Computed values

Na<sub>2</sub>Te (space group Fm-3m), using the r2SCAN-rVV10 relaxed structure by DD-r2SCANH with spin-orbit coupling => calculated smallest valence-to-conduction band separation at the same k-point 3.66 eV
rocksalt PbSe (space group Fm-3m) by HSE06, corrected for spin-orbit coupling => calculated smallest valence-to-conduction band separation at the same k-point 0.20 eV; vs experimental value: smallest direct gap = 0.29 eV (rocksalt, 300 K)
EuZn₂P₂ (space group P3̄m1, no. 164) by B3LYP => calculated smallest valence-to-conduction band separation at the same k-point 1.53 eV
wurtzite CdS (space group P63mc) by r2SCAN0 => calculated smallest valence-to-conduction band separation at the same k-point 3.14 eV; vs experimental value: band gap = 2.42 eV (hexagonal)
NaGe3P3 (space group Pmc21) by vdW-DF2 => calculated smallest valence-to-conduction band separation at the same k-point 1.33 eV
NbS<sub>2</sub>Cl<sub>2</sub> (space group C2/m), using the r2SCAN-rVV10 relaxed structure by HLE17 => calculated smallest valence-to-conduction band separation at the same k-point 1.68 eV
Y3Ga5O12 (space group Ia-3d) by r2SCAN+D4 => calculated smallest valence-to-conduction band separation at the same k-point 4.32 eV; vs experimental value: optical gap = 5.5 eV (295 K, absorption onset)
In<sub>2</sub>Li<sub>2</sub>GeS<sub>6</sub> (space group Cc) by SCAN => calculated smallest valence-to-conduction band separation at the same k-point 2.42 eV; vs experimental value: band gap = 3.45 eV (powder)
GaLiSe<sub>2</sub> (space group Pna2<sub>1</sub>), single point on the r2SCAN geometry by an optimally tuned hybrid with spin-orbit coupling => calculated smallest valence-to-conduction band separation at the same k-point 3.76 eV; vs experimental value: band gap = 3.65 eV (single crystal, 298 K)
LiEuPSe4 (space group Ama2) by r2SCANh => calculated smallest valence-to-conduction band separation at the same k-point 1.01 eV; vs experimental value: optical gap = 2.0 eV (at an unstated temperature)
stibiocolumbite (NbSbO<sub>4</sub>) by r2SCAN, corrected for spin-orbit coupling => calculated smallest valence-to-conduction band separation at the same k-point 3.09 eV; vs experimental value: band gap = 3.1 eV (powder, diffuse reflectance)
chalcopyrite ZnGeAs<sub>2</sub> by HSE06+D3 => calculated smallest valence-to-conduction band separation at the same k-point 1.27 eV; vs experimental value: band gap = 1.15 eV (chalcopyrite, 300 K)
Rb(H2SeO3)(HSeO3) (space group P212121), on the r2SCAN structure by r2SCANh => calculated smallest valence-to-conduction band separation at the same k-point 5.49 eV; vs experimental value: optical gap = 4.84 eV (single crystal, 293 K, optical absorption edge)
Tl2O (space group R-3m) by B3LYP (remark: it relaxed far from the starting structure) => calculated smallest valence-to-conduction band separation at the same k-point 2.23 eV
GdScS3 (space group Pnma), on the r2SCAN structure by CAM-B3LYP => calculated smallest valence-to-conduction band separation at the same k-point 5.68 eV; vs experimental value: band gap = 2.1 eV (optical band gap)
PbAlO(BO3) (space group Pnma) by HSE06, corrected for spin-orbit coupling => calculated smallest valence-to-conduction band separation at the same k-point 4.06 eV
MnCu<sub>6</sub>La<sub>4</sub>S<sub>10</sub> (space group P-1), single point on the r2SCAN geometry by HISS => calculated smallest valence-to-conduction band separation at the same k-point 2.88 eV
CrC<sub>6</sub>O<sub>6</sub> (space group Pnma) by HSEsol => calculated smallest valence-to-conduction band separation at the same k-point 5.05 eV
ZnWO4 (space group P2/c), on the r2SCAN structure by HSE06 with spin-orbit coupling => calculated smallest valence-to-conduction band separation at the same k-point 4.44 eV
diaspore (AlO<sub>2</sub>H) (space group Pnma) by r2SCAN0 => calculated smallest valence-to-conduction band separation at the same k-point 9.06 eV
cotunnite-type PbBr<sub>2</sub>, using the r2SCAN-rVV10 relaxed structure by G₀W₀@r2SCAN, plus r2SCAN's shift by spin-orbit coupling => calculated smallest valence-to-conduction band separation at the same k-point 4.13 eV; vs experimental value: band gap = 4.23 eV (from exciton spectrum)
layered LiCoO2 (space group R-3m) by r2SCAN0 => calculated smallest valence-to-conduction band separation at the same k-point 5.85 eV
α-FeP<sub>4</sub>, single point on the r2SCAN geometry by GLLB-SC => calculated smallest valence-to-conduction band separation at the same k-point 1.75 eV; vs experimental value: band gap = 0.32 eV (monoclinic, 300 K, thermal gap, twice the resistivity activation energy, resistivity vs temperature)
Mg<sub>3</sub>SrSiN<sub>4</sub> (space group I4<sub>1</sub>/a), single point on the r2SCAN geometry by PBE0 => calculated smallest valence-to-conduction band separation at the same k-point 4.83 eV